compound	symmetry	system	theory	remark	calculated minimum direct band gap [eV]	experiment
ordered Hf0.5Zr0.5Se2	-	ultrathin sheet, +2% in-plane biaxial strain	DFT (PBEsol)	-	0.598	-
GeO2 (germanium dioxide)	I41/amd	-	GW (G0W0@PBEsol)	-	5.185	GeO2 (rutile, P42/mnm): band gap 4.6 eV (single crystal, spectroscopic ellipsometry)
ordered Sr0.5Ca0.5SnO3	P4/mmm	at the lattice parameters of SrCaTi2O6	HSE06 hybrid DFT	-	4.857	-
KPSn	P63mc	at the lattice parameters of KSnAs	GW (G0W0@PBE)	-	0.758	-
HfGeO4 (hafnium germanate)	Cmmm	-	GW (G0W0@PBE)	-	2.963	-
HfS2 (hafnium disulfide)	P-3m1	at the lattice parameters of HfSe2	rev-vdW-DF2	-	1.968	-
NNa2O6Ta	R32	-	HSE06@PBE	-	3.542	-
Pt3S3SeTe2	-	ultrathin sheet, +2% in-plane biaxial strain	HSE06 hybrid DFT	-	1.928	-
h-boron nitride	P63/mmc	under uniaxial strain of +1.6% in the [11-20] direction, other dimensions fixed	HSE06@PBE	-	4.774	BN (hexagonal (layered), P63/mmc): smallest direct gap 6.42 eV (film, 300 K, photocurrent excitation spectroscopy)
NaCuNb2O6	R3	-	revTPSS	-	0.872	-
Cl8Li6Mg	Fm-3m	-	r2SCAN meta-GGA	-	6.977	-
C2Na2Pd	P-3m1	under 5 GPa	r2SCAN meta-GGA	-	1.063	C2Na2Pd (P-3m1) at ambient pressure: smallest direct gap 2.09 eV (powder, diffuse reflectance)
BaSrHf2O6	Amm2	-	r2SCAN meta-GGA	doubtful	4.525	-
AlBiO3	R-3	under 4.5 GPa	HSE06 hybrid DFT	-	4.184	-
In2GaAl2Sb5	Cm	-3% biaxial strain in the (001) plane	HSE06@PBE	-	1.014	-
zinc-blende cadmium sulfide	F-43m	-	HSE03	-	1.980	band gap 2.4 eV (zincblende, 300 K, direct)
Tl3AsSe2S	Cm	+0.75% biaxial strain in the (001) plane	HSE06@PBE	-	0.767	-
8H-SiC	P63mc	-	DFT (PBEsol)	-	2.757	SiC (3C, F-43m): smallest direct gap 5.8 eV (X5v-X1c critical point transition, assigned with band calculation, reflectivity)
Cu2InGaO4	P-3m1	-2.4% biaxial strain in the (0001) plane	HSE06 hybrid DFT	-	2.841	-
ordered Sn0.5Ge2.5N4	R-3m	under uniaxial strain of +2% in the [1-100] direction, other dimensions fixed	HSE06@PBE	-	1.931	-
Al2HfO6Pb	P4/mmm	under 2 GPa	HSE06@PBE	-	4.130	-
dolomite-type B2O6SnSr	-	biaxially strained by +3% in the (0001) plane	HSE06@PBE	-	5.546	-
ordered W0.75Mo0.25Te2	Pmm2	biaxially strained by +1.5% in the (010) plane	HSE06@PBE	-	1.324	-
NbO6Pb2Sc	Pmm2	-	DFT (PBE)	-	2.371	NbO6Pb2Sc (alloy, Pm-3m): band gap 3.2 eV (optical absorption edge)